DFT (PBEsol) predicts that GaAlB2N4 (P3m1) has a V/N of 8 Å³ per atom. PET-OMat-S (machine-learned potential) predicts that Fe3Ge (Pm-3m) has a V/N of 12 Å³ per atom. In experiments on Fe3Ge (P63/mmc), the volume is 12.21 Å³/atom (diffraction). PET-OMat-S (machine-learned potential) predicts that Hf2GeSi3 (C2) has a V/N of 17 Å³ per atom. SevenNet-0 (machine-learned potential) gives InCu3O2 (R-3m) (remark: doubtful: it relaxed to a cell whose proportions differ from the given one's by over 8%) a V/N of 15 Å³ per atom. rev-vdW-DF2 gives NbWS4 (Pm) a V/N of 18 Å³ per atom. DFT (PBEsol) gives Zr2GeSiO8 (I-4) a V/N of 10 Å³ per atom. DFT (PBEsol) predicts that AgIn (Pm) has a V/N of 20 Å³ per atom. vdW-DF-cx gives CdMg3Zn2Se6 (P3m1) a V/N of 26 Å³ per atom. MACE-MPA-0 (machine-learned potential) gives CdHgZnTe3 (Imm2) a V/N of 34 Å³ per atom. DFT (PBEsol) predicts that In2GaPSb2 (I-4m2) has a V/N of 29 Å³ per atom. AM05 gives zinc-blende GeC (F-43m) a V/N of 12 Å³ per atom. DFT (PBEsol) gives Sc2CuGeN4 (P-6m2) a V/N of 12 Å³ per atom.